When ScY2O4Cl in P4/mmm is calculated with SevenNet-0 (machine-learned potential) (remark: without LO-TO splitting), the maximum zone-center phonon frequency (no LO-TO splitting) is 575 cm-1.

When BaNiO3-type BaZrSe3 (pressure: 1 GPa) is calculated with MACE-MPA-0 (machine-learned potential) (remark: without LO-TO splitting), the maximum zone-center phonon frequency (no LO-TO splitting) is 239 cm-1.

We ran PET-OMat-S (machine-learned potential) on zinc-blende ZnS in F-43m (+3% biaxial strain in the (001) plane, other dimensions held) (remark: without LO-TO splitting) and found that its maximum zone-center phonon frequency (no LO-TO splitting) is 232 cm-1. As measured, unstrained ZnS (F-43m) has a highest zone-centre phonon of 277 cm⁻¹ (Raman scattering at room temperature).

We ran DFT-PBEsol on HgZnSTe in P3m1 (remark: without LO-TO splitting) and found that its maximum zone-center phonon frequency (no LO-TO splitting) is 259 cm-1.

We ran MACE-MPA-0+D3(BJ) (machine-learned potential) on MoSSe in P63mc (+1.6% biaxial strain in the (0001) plane) (remark: without LO-TO splitting) and found that its maximum zone-center phonon frequency (no LO-TO splitting) is 423 cm-1. As measured, MoSSe (Janus 2H-type monolayer, P3m1) has a highest zone-centre phonon of 444 cm⁻¹ (monolayer, 10 K, Raman).

When PbGe7 in Pmm2 is calculated with PET-OMat-S (machine-learned potential) (remark: without LO-TO splitting), the maximum zone-center phonon frequency (no LO-TO splitting) is 264 cm-1.

When TaNb2C3 in R32 (uniaxially strained by +3% along [0001]) is calculated with revPBE (remark: without LO-TO splitting), the maximum zone-center phonon frequency (no LO-TO splitting) is 490 cm-1.

We ran MACE-MPA-0 (machine-learned potential) on TiNi2Ag in Fm-3m (remark: without LO-TO splitting) and found that its maximum zone-center phonon frequency (no LO-TO splitting) is 200 cm-1.

We ran DFT-PBE on Sc3In2N5 in I4/mmm (remark: without LO-TO splitting) and found that its maximum zone-center phonon frequency (no LO-TO splitting) is 595 cm-1.

When W3Re in Immm is calculated with EAM (force field) (remark: without LO-TO splitting), the maximum zone-center phonon frequency (no LO-TO splitting) is 198 cm-1.

We ran DFT-r2SCAN on C15 ZrV2 (biaxial ε∥ = -2.4%, (001) plane) (remark: without LO-TO splitting) and found that its maximum zone-center phonon frequency (no LO-TO splitting) is 238 cm-1.

When B3P2As in I-4m2 (uniaxially strained by +0.5% along [100]) is calculated with MACE-MPA-0+D3(BJ) (machine-learned potential) (remark: without LO-TO splitting), the maximum zone-center phonon frequency (no LO-TO splitting) is 596 cm-1.

We ran DFT-r2SCAN on RbZn4As3 in P4/mmm (biaxial ε∥ = -0.75%, (001) plane) (remark: without LO-TO splitting) and found that its maximum zone-center phonon frequency (no LO-TO splitting) is 236 cm-1.

When Ba2PbTiO6 in Fm-3m is calculated with DFT-PBEsol (remark: without LO-TO splitting), the maximum zone-center phonon frequency (no LO-TO splitting) is 731 cm-1.

We ran SCAN on B3 BeSe (remark: without LO-TO splitting) and found that its maximum zone-center phonon frequency (no LO-TO splitting) is 503 cm-1. As measured, BeSe (F-43m) has a highest zone-centre phonon of 501 cm⁻¹ (film, Raman scattering).

We ran SevenNet-l3i5 (machine-learned potential) on BiAl3O6 in Pm (remark: without LO-TO splitting) and found that its maximum zone-center phonon frequency (no LO-TO splitting) is 1083 cm-1.